Crystal	Symmetry	System	measured	Theory	Remark	Result
Fe6InSb	P4/mmm	+3.6% biaxial strain in the (001) plane	-	HSE	-	DOS within ~0.2 eV of E_F 0.471 states/eV per atom; spin polarization around the Fermi energy -55.03 %; largest local spin magnetic moment μ_spin 3.192 Bohr magnetons
antiperovskite La3InN	Pm-3m	-	-	PET-OMat-S (machine-learned potential)	-	lowest zone-center optical phonon frequency (negative if imaginary) 78.84 cm^-1
Ti6GaN	R-3	-	-	SCAN+rVV10	-	DOS within ~0.2 eV of E_F 0.852 states/eV per atom
In5GaAs3Sb3	Pmm2	-	-	GGA-PBEsol	-	atomic volume 30 Å^3/atom
aluminum titanium oxide Al2Ti2O7	C2/c	at 12 GPa	-	r²SCAN	-	atomic volume 10 Å^3/atom
half-Heusler ErNiBi	-	-	-	DFT-LDA	-	net magnetization 0.9 μB per atom
RbDyO2	R-3m	-	-	GGA-PBEsol	-	average v_F 0.466 10⁵ m/s; spin polarization around the Fermi energy -100 %; largest local spin magnetic moment μ_spin 4.809 Bohr magnetons
Ca2HgO2I2	C2/m	-	-	GGA-PBEsol	-	hole effective mass (harmonic mean over directions) 0.570 m0
copper gallium iron oxide Cu2GaFeO4	P-6m2	+0.75% shear strain between [1-100] and [0001]	-	SevenNet-0 (machine-learned potential)	-	elastic strain energy 0.038 meV/atom; shear stress τ 0.140 GPa
In5P2As3	I-4m2	+1.6% biaxial strain in the (110) plane	In5P2As3 (alloy, F-43m): band gap = 0.79 eV (film, 77 K, photoluminescence)	HSE	-	theoretical minimum vertical band gap 0.584 eV; elastic strain energy 3.688 meV/atom; average of the two in-plane principal stresses (tension taken as positive) 1.382 GPa
indium scandium nitride InScN2	P3m1	-	-	WC	doubtful: it includes the strain energy of another functional's geometry	energy per atom referenced to the P-3m1-ordered phase with 50% unlike pairs 16.59 meV/atom
As4SO7	P-1	at 6 GPa	-	r²SCAN+D3(BJ)	doubtful	average electron effective mass 1.56 m0